PET-OMAD-S (machine-learned potential) predicts that HfMoN (P3m1) has a bulk modulus B of 229 GPa. PBE+D3(BJ) gives CaCdCl4 (C2/m) a bulk modulus B of 20 GPa. PET-OMAD-S (machine-learned potential) predicts that Ge2IrMo (P2_1) has a bulk modulus B of 183 GPa. PET-OMat-S (machine-learned potential) predicts that CoMn2Ni5 (Pmmm) has a bulk modulus B of 169 GPa. LDA gives face-centered cubic copper a bulk modulus B of 187 GPa. As measured, it has a bulk modulus of 137 GPa. PET-MAD-S 1.6 (machine-learned potential) gives SrMg2Tl (P4/mmm) (remark: doubtful: it relaxed to a cell whose proportions differ from the given one's by over 8%) a bulk modulus B of 29 GPa. PET-MAD-S 1.6+D3(BJ) (machine-learned potential) predicts that BeCdSSe (P3m1) has a bulk modulus B of 64 GPa. PET-OMat-S (machine-learned potential) gives CeHfN2 (P4/mmm) a bulk modulus B of 196 GPa. PET-OMat-S (machine-learned potential) gives CoNiPtRu (Pmm2) a bulk modulus B of 204 GPa. MACE-MPA-0 (machine-learned potential) predicts that cubic barium tin oxide (Pm-3m) has a bulk modulus B of 133 GPa. As measured, BaSnO3 (Pm-3m) has a bulk modulus of 146 GPa (cubic, ceramic). PET-OMAD-S+D3(BJ) (machine-learned potential) predicts that Ga3AlAs4 (P3m1) has a bulk modulus B of 68 GPa. PBEsol predicts that NaCl-type tin monoselenide (remark: doubtful) has a bulk modulus B of 57 GPa. Experimentally, SnSe (GeS-type orthorhombic (Phase I), Pnma) has a bulk modulus of 39.8 GPa (powder, 300 K, EOS fit to synchrotron XRD P-V data). PET-OMat-S (machine-learned potential) gives MnSb4 (C2/m) a bulk modulus B of 37 GPa. MACE-MPA-0 (machine-learned potential) predicts that SSe4TeZn6 (P3m1) has a bulk modulus B of 55 GPa. PBEsol gives Sr3AsBi (Pm-3m) a bulk modulus B of 31 GPa. SevenNet-l3i5 (machine-learned potential) predicts that CN2Nb2V (I4mm) has a bulk modulus B of 262 GPa. r2SCAN gives B2 RuTi a bulk modulus B of 231 GPa. PET-OMat-S (machine-learned potential) gives Pd2HgSe3 (P-3m1) a bulk modulus B of 44 GPa. PET-OMAD-S (machine-learned potential) predicts that As4InVZn2 (I-4) has a bulk modulus B of 65 GPa. PET-OMat-S (machine-learned potential) gives Fe3Pt2Re3 (Amm2) a bulk modulus B of 167 GPa. PET-OMat-S (machine-learned potential) gives Al8TaTi2W (Imm2) a bulk modulus B of 122 GPa. PET-OMat-S (machine-learned potential) gives TiCo4Ni3Si4 (Pm) a bulk modulus B of 194 GPa. PBEsol predicts that face-centered cubic nickel (remark: doubtful) has a bulk modulus B of 230 GPa. Experimentally, it has a bulk modulus of 186 GPa. BLYP gives cubic strontium fluoride (Fm-3m) a bulk modulus B of 68 GPa. In the lab, SrF2 (Fm-3m) shows a bulk modulus of 68.08 GPa (fluorite, 300 K, isothermal, ultrasonic pulse). PBE+D3(BJ) predicts that BiLuOS2 (P4/nmm) has a bulk modulus B of 73 GPa. PBEsol predicts that Li2O6TiW (R3) has a bulk modulus B of 94 GPa. MACE-MPA-0 (machine-learned potential) gives barium gallate (Cc) a bulk modulus B of 72 GPa. PET-OMat-S (machine-learned potential) gives Cu3PSb (Pmm2) a bulk modulus B of 77 GPa. PBE gives infinite-layer CuO2Sr (P4/mmm) a bulk modulus B of 110 GPa. SevenNet-l3i5 (machine-learned potential) predicts that galena (lead(II) sulfide) has a bulk modulus B of 53 GPa. In the lab, it shows a bulk modulus of 58.6 GPa (galena, 298 K, adiabatic, from single-crystal constants). PBEsol gives As2GaIn2Sb (Imm2) a bulk modulus B of 54 GPa. AM05 gives niobium phosphide (P-6m2) a bulk modulus B of 202 GPa. In experiments on NbP (I41md), the bulk modulus is 207 GPa (synchrotron XRD in a diamond anvil cell).